Computed values

r²SCAN run on CaSiO3 in Imma, No. 74, (110)-oriented surface finished: surface energy σ = 1.12 J/m^2
r²SCAN run on AgCuZnGeTe4 in I-4, No. 82, (100)-oriented surface finished: surface energy σ = 0.52 J/m^2
r²SCAN run on CrN2 in P63/mmc, No. 194, Li_i center finished: relaxation volume of one Li interstitial = 6.8 Å3, difference in total cell magnetic moment (with minus without one interstitial Li atom) = 0.32 μB
r²SCAN+U run on LuY15Mo16O48 in Cm, No. 8 finished: calculated density = 6.41 g/cm^3, energy relative to the most stable decomposition products = 1 meV/atom
an optimally tuned hybrid (PBE-based) run on BaCuSeF in P4/nmm, No. 129 finished: optimally tuned αSR = 25.9 %, Wannier spread Ω of the orbital used for tuning = 2.41 Å²
HSE run on Ba4TiSb4 in P-43n, No. 218 finished: computed energy gap = 1.45 eV
RPBE run on MgCu4In in F-43m, (110) surface, slab: large finished: RPBE-calculated hydrogen adsorption energy ΔE_H* = -0.12 eV
HSE06+D3 run on LiSnN in P63mc finished: computed energy gap = 1.25 eV
optB86b-vdW run on TiTeSe in P3m1, No. 156 finished: E_f = -0.94 eV atom⁻¹
r²SCAN+rVV10 run on BiSb3Te6 in R3m, No. 160 finished: modulus of rigidity = 20 GPa, Young's modulus = 49 GPa; vs measured: Bi0.5Sb1.5Te3 (alloy, R-3m): shear modulus 21.1 GPa (initial sample before powdering, 4 mass% excess Te, ultrasonic), Young's modulus 51 GPa (polycrystal, melt spun, plasma activated sintered, pulse-echo)
r²SCAN run on UIr2Ge2 in P4/nmm, No. 129 finished: E_f = -0.65 eV atom⁻¹
r²SCAN run on LiW11Mo4 in Pm, No. 6, no spin finished: computed energy gap = 0.00 eV
r²SCAN run on half-Heusler LiMgSb in F-43m, No. 216, (111)-oriented surface (remark: may be polar) finished: surface energy σ = 0.56 J/m^2
GGA-PBEsol run on B20 CoSi in P213, (210) surface, no spin finished: surface energy σ = 2.49 J/m^2
r²SCAN run on monoclinic FeNbO4 in P2/c, (11-1) surface finished: surface energy σ = 0.94 J/m^2
PBEsol, at the ground state's structure run on Gd3NCl6 in P-1, No. 2 finished: estimated EC − E_5d(Ce³⁺) = 0.70 eV
r²SCAN run on NaTaS2 in P63/mmc finished: electronic part of the relative permittivity at the r²SCAN level = 10.10
r²SCAN run on Mg3Se2S in Cc, No. 9 finished: modulus of rigidity = 19 GPa, Young's modulus = 50 GPa
r²SCAN run on La3Pd2Cu9 in Immm, (123) surface finished: adsorption energy of intact H2S (r²SCAN) = -0.64 eV
r²SCAN run on L10 NiCu in P4/mmm, No. 123 finished: modulus of rigidity = 71 GPa, Young's modulus = 189 GPa; vs measured: Cu0.5Ni0.5 (alloy, Fm-3m): Young's modulus 200 GPa (film, homogeneous annealed foil, (111) texture, in-plane, microtensile test)
r²SCAN+rVV10 run on HgCd4Te5 in I-4, No. 82, (312)-oriented surface finished: surface energy σ = 0.35 J/m^2
HSE run on Bi4HfSi5O18 in Pm, No. 6 finished: computed smallest valence-to-conduction band separation at the same k-point = 5.18 eV, calculated density = 5.93 g/cm^3, energy relative to the most stable decomposition products = 62 meV/atom
HSE run on Li3InO3 in P-31c finished: computed energy gap = 4.74 eV
DD-r²SCANH with spin-orbit coupling run on scheelite ZrGeO4 finished: DD-r2SCANH minimum direct gap minus fundamental gap = 0.16 eV
r²SCAN run on Ba2O(SO4) in P21/c, No. 14 finished: computed energy gap = 4.05 eV
r²SCAN+rVV10 run on Sc3Mg2Tc in P-3m1, No. 164, (01-11)-oriented surface finished: surface energy σ = 1.33 J/m^2
HSE run on In2S5 in C2/m, No. 12 finished: computed energy gap = 1.40 eV
HSEsol run on BeZnSn2As4 in I-4 finished: magnetization M = 0.00 μB per atom
r²SCAN, for its lowest face run on Na3Cu2H6 in I4/mmm, No. 139 finished: specific surface energy = 0.21 J/m^2, Φ = 2.43 eV
HSE run on MgTa2O6 in P42/mnm finished: volume per atom = 11.4 A^3/atom; vs measured: volume 11.38 Å³/atom (diffraction)
r²SCAN+rVV10 run on NdAsTe in Pnma finished: volume per atom = 27.0 A^3/atom
r²SCAN run on Pb2ZrTiO6 in I4mm, (110) surface finished: surface energy σ = 0.90 J/m^2